Simulation summary

| Crystal | Symmetry | measured | Theory | Atomic volume [A^3/atom] |
|---|---|---|---|---|
| LaCu6Zn6 | Immm, #71 | - | r²SCAN | 14.5 |
| GdNi9In2 | P4/mbm, #127 | - | r²SCAN | 13.4 |
| Ho7Rh3 | P63mc | - | r²SCAN | 24.9 |
| RbBaAg2Te4 | I4mm, #107 | - | r2SCAN+rVV10 | 31.7 |
| LaPd4In2Ga | R-3m | - | r²SCAN | 19.5 |
| C20H16N4O16Pr2 | P-1, #2 | - | r2SCAN+rVV10 | 9.9 |
| La3CeO4Se3 | Amm2, #38 | - | r²SCAN | 21.0 |
| Y3NbFe8 | R3m, #160 | - | r²SCAN | 15.9 |
| KS2 | I-42d | - | r2SCAN+rVV10 | 27.8 |
| Y2MgNi4Ga3 | P-4m2, #115 | - | r²SCAN | 16.4 |
| PdRh2Te6 | P-31m, #162 | - | r2SCAN+rVV10 | 24.2 |
| LaYMgAl | F-43m, #216 | - | r²SCAN | 27.1 |
| Mo7Mn | R-3m, #166 | - | r²SCAN | 15.4 |
| LiNpRh2 | P4/mmm, #123 | - | r²SCAN | 16.1 |
| SmNiSb2 | P4/nmm, #129 | - | r²SCAN | 23.0 |
| ScMnCu4Ga2 | P4/mmm, #123 | - | r²SCAN | 13.8 |
| Fe4Rh | C2/m, #12 | - | r²SCAN | 12.5 |
| Ba5Pt5Zn2 | C2/m | - | r²SCAN | 27.7 |
| Zr4PtN2 | Cmcm, #63 | - | r²SCAN | 15.8 |
| La8SnSb5 | I-4, #82 | - | r2SCAN+rVV10 | 32.5 |
| LiAg2CuCl4 | Pmn2_1, #31 | - | r²SCAN | 22.9 |
| Sc3Ni2Ir | P4/mmm, #123 | - | r²SCAN | 15.9 |
| ScPt9Ga2 | P4/mmm, #123 | - | r²SCAN | 15.2 |
| Rb3Nb6SBr17 | C2/c | volume 28.09 Å³/atom (diffraction) | r2SCAN+rVV10 | 27.8 |
| Ba8ZnN2 | C2/m, #12 | - | r2SCAN+rVV10 | 52.4 |
| La4Mg | R-3m, #166 | - | r²SCAN | 35.1 |
| VRh | P4/mmm, #123 | volume 13.58 Å³/atom (diffraction) | r²SCAN | 13.4 |
| BaAuSn3 | I4mm, #107 | volume 27.75 Å³/atom (293 K, diffraction) | r²SCAN | 28.6 |
| Nb3Mo2 | I4/mmm, #139 | - | r²SCAN | 16.9 |
| BaNi2AsP | I4mm, #107 | - | r²SCAN | 19.2 |
| Cr2P3O10 | P21/m | - | r2SCAN+U | 11.5 |
| CaAuZnGa2 | Imm2 | - | r²SCAN | 19.6 |